Simulation summary

We ran HSE on CuTaS3 in #62 (+0.5% isotropic strain within the (001) plane) and found that its computed smallest direct gap is 1.116 eV. Measurements on CuTaS3 (Pnma) find an optical gap of 1.0 eV (roughly, at an unstated temperature, by diffuse reflectance, on a powder).
We ran HSE06@PBE on MoWO6 in P4/mmm (+1.5% biaxial strain in the (001) plane, other dimensions held) and found that its computed smallest direct gap is 1.718 eV.
We ran DFT-LDA on W2Mo2SSe7 in #156 and found that its computed smallest direct gap is 1.234 eV.
We ran GW (G₀W₀@PBE) on Al4P3As in #38 and found that its computed smallest direct gap is 2.167 eV.